{"formula": "Bi2 Pb5 S8", "sg": "Cmcm, #63", "xc": "r2SCAN meta-GGA", "mean atomic volume [Å^3/atom]": 27}
{"formula": "Ge1 In1 Sb1", "sg": "P-3m1, #164", "xc": "r2SCAN+rVV10", "mean atomic volume [Å^3/atom]": 31}
{"formula": "Al1 Ga1 N2", "sg": "P3m1, #156", "xc": "HSE06+D3", "mean atomic volume [Å^3/atom]": 11}
{"formula": "Mg1 Ni8 Zr3", "sg": "R3m, #160", "xc": "r2SCAN meta-GGA", "mean atomic volume [Å^3/atom]": 13}
{"formula": "MgZrN2", "sg": "I41/amd", "xc": "r2SCANh", "mean atomic volume [Å^3/atom]": 11}
{"formula": "Ir1 O6 Y3", "sg": "R-3, #148", "xc": "r2SCAN meta-GGA", "mean atomic volume [Å^3/atom]": 13}
{"formula": "Ag8MgAs7Se16", "sg": "P-1", "xc": "r2SCANh", "mean atomic volume [Å^3/atom]": 23}
{"formula": "Co1 Cu3 P12 Si8", "sg": "P1, #1", "xc": "r2SCAN meta-GGA", "mean atomic volume [Å^3/atom]": 18}
{"formula": "Cd1 In1 Sb1 Te1", "sg": "Pmm2, #25", "xc": "r2SCAN+rVV10", "mean atomic volume [Å^3/atom]": 35}
{"formula": "NiTiO3 (nickel titanium trioxide)", "sg": "R3c, #161", "xc": "r2SCAN+U", "mean atomic volume [Å^3/atom]": 10, "measured": "NiTiO3 (R-3): volume = 10.11 Å³/atom (diffraction)"}
{"formula": "Fe1 Ir2 U1", "sg": "P4/mmm, #123", "xc": "r2SCAN meta-GGA", "mean atomic volume [Å^3/atom]": 16}
{"formula": "Ag12 Hg1 S6", "sg": "R-3, #148", "xc": "HSE06 hybrid DFT", "mean atomic volume [Å^3/atom]": 22}
{"formula": "Al24 O40 Zn3", "sg": "Cm, #8", "xc": "r2SCAN meta-GGA", "mean atomic volume [Å^3/atom]": 9}
{"formula": "defect chalcopyrite HgGa2Se4", "sg": "I-4", "xc": "optB86b-vdW", "mean atomic volume [Å^3/atom]": 26}
{"formula": "Mg2VO3", "sg": "P-3m1", "xc": "r2SCAN meta-GGA", "mean atomic volume [Å^3/atom]": 9}
{"formula": "O16 Sn1 Zn15", "sg": "Cm, #8", "xc": "B3LYP", "mean atomic volume [Å^3/atom]": 13}